Computed values

Sn2SiGeO8 in P1, +0.8% biaxial strain in the (010) plane / DFT (PBEsol) / unit-cell edge length a 5.269 angstrom / b lattice parameter 5.236 angstrom / c lattice constant 9.220 angstrom / mass per unit volume 3.526 g/cm³ / nearest-neighbor distance averaged over all atoms 1.783 angstrom / minimum distance from Ge to its nearest neighbors 1.747 angstrom
ZrCu3O4 in P2/m, at 1.5 GPa / DFT (r2SCAN) / unit-cell edge length a 5.457 angstrom / b lattice parameter 3.172 angstrom / c lattice constant 6.036 angstrom / mass per unit volume 5.730 g/cm³ / nearest-neighbor distance averaged over all atoms 1.887 angstrom / average nearest-neighbor distance at the 6-coordinate Zr site 2.092 angstrom
Sc2InGa2N5 in R-3m / DFT (PBE) / unit-cell edge length a 3.163 angstrom / c lattice constant 38.38 angstrom / mass per unit volume 6.205 g/cm³ / nearest-neighbor distance averaged over all atoms 2.209 angstrom / minimum distance from In to its nearest neighbors 2.322 angstrom / longest In–X distance (X = first-shell neighbor) 2.322 angstrom
MgCd2O3 in P-3m1, -1% biaxial strain in the (0001) plane / DFT (PBE) / unit-cell edge length a 3.210 angstrom / c lattice constant 8.174 angstrom / mass per unit volume 6.764 g/cm³ / nearest-neighbor distance averaged over all atoms 2.265 angstrom / minimum distance from Cd to its nearest neighbors 2.354 angstrom / longest Cd–X distance (X = first-shell neighbor) 2.380 angstrom
In2PCl in P-6m2, at 2 GPa / rev-vdW-DF2 / unit-cell edge length a 4.118 angstrom / c lattice constant 16.45 angstrom / mass per unit volume 4.068 g/cm³ / nearest-neighbor distance averaged over all atoms 2.638 angstrom / minimum distance from In to its nearest neighbors 2.465 angstrom / longest In–X distance (X = first-shell neighbor) 2.812 angstrom
Bi3SbTe6 in Pm, +1.5% biaxial strain in the (001) plane / PBE+D3(BJ) / unit-cell edge length a 7.665 angstrom / b lattice parameter 4.421 angstrom / c lattice constant 10.24 angstrom / mass per unit volume 7.478 g/cm³ / nearest-neighbor distance averaged over all atoms 3.079 angstrom / minimum distance from Bi to its nearest neighbors 3.058 angstrom
La4Ti3O12 in R-3 / DFT (PBE) / unit-cell edge length a 5.597 angstrom / c lattice constant 26.38 angstrom / mass per unit volume 6.203 g/cm³ / nearest-neighbor distance averaged over all atoms 2.029 angstrom; vs observed: a = 5.551, c = 26.178 Å (12R)
Ga4Al2P3As3 in Cm, +2% uniaxial strain along [010] / DFT (PBE) / unit-cell edge length a 14.69 angstrom / b lattice parameter 4.047 angstrom / c lattice constant 9.431 angstrom / mass per unit volume 4.008 g/cm³ / nearest-neighbor distance averaged over all atoms 2.415 angstrom / minimum distance from Ga to its nearest neighbors 2.392 angstrom
Sn3Ge3As8 in R3, -3% uniaxial strain along [0001] / DFT (PBE) / unit-cell edge length a 12.81 angstrom / c lattice constant 7.618 angstrom / mass per unit volume 5.396 g/cm³ / nearest-neighbor distance averaged over all atoms 2.542 angstrom / minimum distance from Ge to its nearest neighbors 2.484 angstrom / longest Ge–X distance (X = first-shell neighbor) 2.551 angstrom
Ti2CO in R-3m / DFT (PBEsol) / unit-cell edge length a 3.006 angstrom / c lattice constant 15.02 angstrom / mass per unit volume 5.247 g/cm³ / nearest-neighbor distance averaged over all atoms 2.111 angstrom / minimum distance from C to its nearest neighbors 2.080 angstrom / longest C–X distance (X = first-shell neighbor) 2.080 angstrom
SrVB3O7 in Cmme / PBE+U / unit-cell edge length a 8.167 angstrom / b lattice parameter 12.03 angstrom / c lattice constant 4.654 angstrom
InGa3As3Sb in Cm, +1.5% uniaxial strain along [001] / DFT (r2SCAN) / unit-cell edge length a 13.78 angstrom / b lattice parameter 4.154 angstrom / c lattice constant 7.341 angstrom / mass per unit volume 5.375 g/cm³ / nearest-neighbor distance averaged over all atoms 2.508 angstrom / minimum distance from As to its nearest neighbors 2.432 angstrom
Sn5MgO6 in P4mm, +2.25% biaxial strain in the (001) plane / r2SCAN+D3(BJ) / unit-cell edge length a 3.906 angstrom / c lattice constant 13.92 angstrom / mass per unit volume 5.581 g/cm³ / nearest-neighbor distance averaged over all atoms 2.179 angstrom / minimum distance from Sn to its nearest neighbors 2.222 angstrom / longest Sn–X distance (X = first-shell neighbor) 2.266 angstrom
L10 TiGa / DFT (PBEsol) / unit-cell edge length a 2.776 angstrom / c lattice constant 3.914 angstrom / mass per unit volume 6.473 g/cm³ / nearest-neighbor distance averaged over all atoms 2.772 angstrom / minimum distance from Ga to its nearest neighbors 2.772 angstrom / longest Ga–X distance (X = first-shell neighbor) 2.776 angstrom
rhombohedral barium metatitanate / DFT (PBEsol) / unit-cell edge length a 5.649 angstrom / c lattice constant 6.945 angstrom / mass per unit volume 6.052 g/cm³ / nearest-neighbor distance averaged over all atoms 2.058 angstrom; vs observed: a = 5.656, c = 6.953 Å (diffraction); BaTiO3 (P4mm): density = 6.02 g/cm³ (300 K)
GaB3N3As in Pmm2, at 2 GPa / rev-vdW-DF2 / unit-cell edge length a 2.848 angstrom / b lattice parameter 6.342 angstrom / c lattice constant 5.143 angstrom / mass per unit volume 3.916 g/cm³ / nearest-neighbor distance averaged over all atoms 1.563 angstrom / average nearest-neighbor distance at the 3-coordinate As site 1.877 angstrom
IrPt2NiSi4 in Pm / DFT (PBE) / unit-cell edge length a 5.441 angstrom / b lattice parameter 3.532 angstrom / c lattice constant 5.996 angstrom / mass per unit volume 10.86 g/cm³ / nearest-neighbor distance averaged over all atoms 2.396 angstrom / angle between the a and c axes of the conventional cell 90.08 deg
Sr2Co2Zn5F18 in P-1 / PBE+U / unit-cell edge length a 6.899 angstrom / b lattice parameter 7.383 angstrom / c lattice constant 7.657 angstrom
SrLaFe2O5 in Pmc21 / PBE+U / unit-cell edge length a 3.972 angstrom / b lattice parameter 7.892 angstrom / c lattice constant 8.044 angstrom
LaBi2 in Cmce, -1% biaxial strain in the (010) plane / DFT (PBEsol) / unit-cell edge length a 6.487 angstrom / b lattice parameter 6.484 angstrom / c lattice constant 17.87 angstrom / mass per unit volume 9.840 g/cm³ / nearest-neighbor distance averaged over all atoms 3.202 angstrom / minimum distance from La to its nearest neighbors 3.278 angstrom
La2Zn17 in R-3m / DFT (r2SCAN) / unit-cell edge length a 9.024 angstrom / c lattice constant 13.16 angstrom / mass per unit volume 7.459 g/cm³ / nearest-neighbor distance averaged over all atoms 2.638 angstrom; vs observed: a = 9.132, c = 13.334 Å (diffraction)
LuY2Ni3Sb3 in P3m1, +2% uniaxial strain along [11-20] / DFT (PBE) / unit-cell edge length a 4.485 angstrom / c lattice constant 10.90 angstrom / mass per unit volume 7.724 g/cm³ / nearest-neighbor distance averaged over all atoms 2.708 angstrom / minimum distance from Sb to its nearest neighbors 2.663 angstrom / longest Sb–X distance (X = first-shell neighbor) 2.783 angstrom
Y6V6P17 in Fmm2 / DFT (PBE) / unit-cell edge length a 13.37 angstrom / b lattice parameter 14.86 angstrom / c lattice constant 10.94 angstrom
NdOCl in Cmme, +1% uniaxial strain along [100] / DFT (PBE) / unit-cell edge length a 5.718 angstrom / b lattice parameter 5.694 angstrom / c lattice constant 6.886 angstrom / mass per unit volume 5.798 g/cm³ / nearest-neighbor distance averaged over all atoms 2.611 angstrom / minimum distance from O to its nearest neighbors 2.342 angstrom
Ag3Zn3Sn2 in Pm, +0.5% biaxial strain in the (010) plane / DFT (r2SCAN) / unit-cell edge length a 5.708 angstrom / b lattice parameter 4.287 angstrom / c lattice constant 6.199 angstrom / mass per unit volume 8.290 g/cm³ / nearest-neighbor distance averaged over all atoms 2.739 angstrom
ScNbO4 in Cmmm / DFT (PBE) / unit-cell edge length a 6.693 angstrom / b lattice parameter 6.906 angstrom / c lattice constant 3.129 angstrom / mass per unit volume 4.635 g/cm³ / nearest-neighbor distance averaged over all atoms 2.004 angstrom / minimum distance from Nb to its nearest neighbors 1.962 angstrom
Ge4SSe3 in Pm, at 4 GPa / rev-vdW-DF2 / unit-cell edge length a 4.143 angstrom / b lattice parameter 3.803 angstrom / c lattice constant 10.54 angstrom / mass per unit volume 5.596 g/cm³ / nearest-neighbor distance averaged over all atoms 2.522 angstrom / minimum distance from Ge to its nearest neighbors 2.415 angstrom
rock salt titanium(IV) carbide, at 8 GPa / DFT (r2SCAN) / unit-cell edge length a 4.291 angstrom / mass per unit volume 5.033 g/cm³ / nearest-neighbor distance averaged over all atoms 2.146 angstrom / minimum distance from C to its nearest neighbors 2.146 angstrom / longest C–X distance (X = first-shell neighbor) 2.146 angstrom / volume change -2.853 %; vs observed: TiC (B1 (NaCl), Fm-3m) at ambient pressure: a = 4.328 Å (MC_x); TiC (cubic, Fm-3m) at ambient pressure: density = 4.94 g/cm³ (single crystal, 298 K)
KScTi2O6 in I-42m, at 6 GPa / DFT (PBEsol) / unit-cell edge length a 5.224 angstrom / c lattice constant 7.754 angstrom / mass per unit volume 4.329 g/cm³ / nearest-neighbor distance averaged over all atoms 2.022 angstrom / minimum distance from O to its nearest neighbors 1.938 angstrom / longest O–X distance (X = first-shell neighbor) 2.117 angstrom
CoGe2 in Cmce, -1% uniaxial strain along [010] / DFT (PBEsol) / unit-cell edge length a 10.80 angstrom / b lattice parameter 5.541 angstrom / c lattice constant 5.615 angstrom / mass per unit volume 8.074 g/cm³ / nearest-neighbor distance averaged over all atoms 2.439 angstrom / minimum distance from Co to its nearest neighbors 2.436 angstrom; vs observed: unstrained CoGe2 (face-centered orthorhombic): density = 7.5 g/cm³
NbCrAlC in P-6m2, +2.4% biaxial strain in the (11-20) plane / DFT (r2SCAN) / unit-cell edge length a 3.035 angstrom / c lattice constant 13.56 angstrom / mass per unit volume 5.758 g/cm³ / nearest-neighbor distance averaged over all atoms 2.239 angstrom / minimum distance from Nb to its nearest neighbors 2.186 angstrom / longest Nb–X distance (X = first-shell neighbor) 2.210 angstrom
In2GaAlO6 in R3 / DFT (PBEsol) / unit-cell edge length a 5.209 angstrom / c lattice constant 13.59 angstrom / mass per unit volume 6.588 g/cm³ / nearest-neighbor distance averaged over all atoms 1.958 angstrom / minimum distance from Ga to its nearest neighbors 1.947 angstrom / longest Ga–X distance (X = first-shell neighbor) 2.094 angstrom